First-principles data

We ran HSE06 on Na₂HOCl (space group P2₁/m) and found that its calculated minimum vertical band gap is 5.656 eV.

When ZnRb₂F₄ (space group I4/mmm) (at the lattice parameters of Rb₂CdF₄) is calculated with HSE12, the calculated minimum vertical band gap is 7.895 eV.

We ran HISS on ordered GaP₀.₂₅As₀.₇₅ (space group P3m1) and found that its calculated minimum vertical band gap is 1.803 eV. When GaP0.25As0.75 (alloy, F-43m) is measured, the band gap is 1.72 eV (film, photoluminescence).

When AgY₂NaSe₄ (space group P2/m) (-2% strain applied along the [010] axis) is calculated with WC, the calculated minimum vertical band gap is 1.741 eV.